First-principles data

compound  space group  system  theory  result  expt.
indium iodide (InI2)  Pnna  -  HSE06+D3  ΔEf -0.55 eV/atom  -
Nb4Ru intermetallic  C2/m  (310) facet  r2SCAN meta-GGA  E_vac − EF 4.02 eV  -
RbMg4As2P  P4/mmm  -  r²SCAN+rVV10  ΔEf -0.80 eV/atom  -
luzonite-type In3GaAs4  P-43m  -  HSE06 hybrid DFT  calculated direct gap Eg^dir 0.58 eV  In0.75Ga0.25As (alloy, F-43m): band gap = 0.57 eV (12 K, band-to-band photoluminescence peak)
Ag2P3  C2/m  -  r2SCAN meta-GGA  λ (r2SCAN, 0.05 holes/atom) 0.23; Allen–Dynes log-average phonon frequency (0.05 holes/atom, r2SCAN) 10.2 meV; anisotropic Tc at a doping of 0.05 holes per atom (r2SCAN) 0.0 K; r2SCAN-calculated critical temperature for superconductivity at a hole doping level of 0.05 per atom 0.0 K  -
Tl2GeSe3  P-1  -  r²SCAN+rVV10  V/N 29.1 A^3/atom  -
TbNi(SO4)(OH)3  Pnma  -  r²SCAN+U  mass density 4.65 g/cc; decomposition energy ΔEd (compound minus competing phases) -17 meV atom⁻¹  -
titanium tantalum selenide (TiTaSe)  P4/nmm  -  r²SCAN+rVV10  bulk modulus K 73 GPa  -